DFT results

DFT-PBE run on beta-Si3N4, uniaxial ε_[1-100] = -3%, ε⊥ = 0 finished: lowest optical phonon frequency at Γ (imaginary shown as negative) = 161.9 1/cm
DFT-PBE run on monoclinic AgO, (001) biaxial strain, ε = -0.8% finished: cell volume per atom = 14.2 Å^3/atom [experiment: unstrained AgO (P21/c): volume = 13.33 Å³/atom (diffraction)]
PBE+D3(BJ) run on GaAuSTe (space group R3m, no. 160) (remark: doubtful) finished: c-axis length = 20.09 Å, average distance from the Ga site to its first coordination shell = 2.265 Å
DFT-PBEsol run on RuCeBa2O6 (space group Fm-3m, no. 225) finished: near-Fermi-level density of states (DOS, window half-width ≈ 0.2 eV) = 0.398 states/eV per atom, spin polarization near the Fermi level = -90.00 %, maximum local spin moment = 1.370 Bohr magnetons